DFT results

[PBEsol] NiPtFe2 (Pmm2), -1.5% isotropic strain within the (010) plane: calculated E_g = 0.00 eV
[PET-OMAD-S (machine-learned potential)] Ta2O5 (Cmmm), -1.5% isotropic strain within the (001) plane: cell volume per atom = 13.4 Å³ per atom [measured: unstrained Ta2O5 (Pmmm): volume = 12.73 Å³/atom (diffraction)]
[AM05] PbZnS2 (R-3m): cell volume per atom = 20.4 Å³ per atom
[PBE] Nb2AsP (Cm), -1.6% uniaxial deformation along [100]: cell volume per atom = 16.7 Å³ per atom
[PBE] NiCa2Ge3 (Pnnm): maximum local spin moment = 0.000 Bohr magnetons
[vdW-DF2] MnCoPtNi (Pmmm), +4.5% biaxial strain in the (001) plane, other dimensions held: net spin moment = 1.66 Bohr magnetons per atom
[GLLB-SC] WSe2, 2D sheet, in the WS2 lattice: calculated lowest direct band-gap energy E_dir = 2.780 eV
[LDA] AlB2-type TiB2 (P6/mmm): cell volume per atom = 8.2 Å³ per atom [measured: volume = 8.59 Å³/atom (diffraction)]
[PBEsol] ZrTaTi2Si4 (Pmmm), at 2 GPa: cell volume per atom = 15.1 Å³ per atom
[LDA] Al3GaPAs3 (Pmm2): formation energy from the elements = -0.48 eV atom⁻¹
[PBE] Fe2C (Pnnm), FM state: net spin moment = 1.00 Bohr magnetons per atom [measured: Fe2C (ε): saturation moment per atom = 1.15 μB]
[PET-OMat-S (machine-learned potential)] InB2N2P (Cm): cell volume per atom = 15.6 Å³ per atom
[r2SCAN+rVV10] SnTiS3Se (P3m1): minimum optical phonon frequency ω_min at the Γ point (imaginary modes negative) = 27.20 cm-1
[AM05] FeOCl, sheet (remark: not the ground state): net spin moment = 1.32 Bohr magnetons per atom
[PBEsol] InGaNSb (P4/mmm): formation energy from the elements = 0.61 eV atom⁻¹
[rVV10] SnPbSeTe (R3m) (remark: doubtful): cell length c = 22.01 angstrom
[PBE] CdSiMoO6 (P312), +1.2% uniaxial deformation along [1-100]: calculated E_g = 1.74 eV
[HSEsol] Sn2SeTe (R-3m): calculated E_g = 0.00 eV
[PBE] marcasite-type NiSb2, -2.4% isotropic strain within the (001) plane: lattice constant a = 5.096 angstrom, b-axis length = 6.216 angstrom, cell length c = 3.977 angstrom, ρ = 7.966 g/cc, mean nearest-neighbour distance = 2.509 angstrom, shortest Ni nearest-neighbour distance = 2.509 angstrom [measured: NiSb2 (Pnnm): a = 5.184, b = 6.318, c = 3.481 Å (diffraction, on the paper's own axes); unstrained NiSb2 (nisbite, Pnnm): density = 8 g/cm³ (calculated from X-ray cell)]
[revPBE] BeBaTe2 (R-3m) (remark: doubtful): minimum optical phonon frequency ω_min at the Γ point (imaginary modes negative) = 77.89 cm-1
[LDA] Sn4CGe3 (Amm2): cell volume per atom = 23.9 Å³ per atom
[optB88-vdW] Al2YLaO6 (P4/mmm): conduction-band effective mass = 0.54 m0
[WC] SnGeO4 (P2/c): conduction-band effective mass = 0.16 m0
[PBEsol] Nb5P6 (P63/mcm): cell volume per atom = 16.4 Å³ per atom
[revPBE] NbCrO4 (Cmmm), +1.5% uniaxial deformation along [010]: net spin moment = 0.50 Bohr magnetons per atom
[PBEsol] VZrN2 (P4/mmm), in the ZrTiN2 lattice: net spin moment = 0.35 Bohr magnetons per atom
[rSCAN] SnVS2Se2, 2D sheet (remark: doubtful): maximum local spin moment = 1.101 Bohr magnetons
[MACE-MPA-0 (machine-learned potential)] Mo2N (I41/amd), +2% biaxial strain in (001), no Poisson relaxation: strain energy = 21.04 meV atom⁻¹, average in-plane stress (tensile positive) = 12.83 GPa
[rev-vdW-DF2] KInClBr (Amm2): calculated lowest direct band-gap energy E_dir = 2.132 eV
[PBEsol] B11 AgTi (P4/nmm), at a pressure of 3 GPa: lattice constant a = 2.849 angstrom, cell length c = 7.980 angstrom, ρ = 7.984 g/cc, mean nearest-neighbour distance = 2.799 angstrom, shortest Ti nearest-neighbour distance = 2.749 angstrom, d_max from Ti to its first coordination shell = 2.870 angstrom [measured: AgTi (tP4, P4/nmm) at ambient pressure: a = 4.11 Å]
[MACE-MPA-0 (machine-learned potential)] CaSrPI (Pmm2): K_0 = 30 GPa
[PBE+D3(BJ)] InTe (P63/mmc), in the InSe lattice (remark: doubtful): elastic constant C44 = 15.87 GPa, Poisson's ratio from the Hill-averaged bulk and shear moduli = 0.351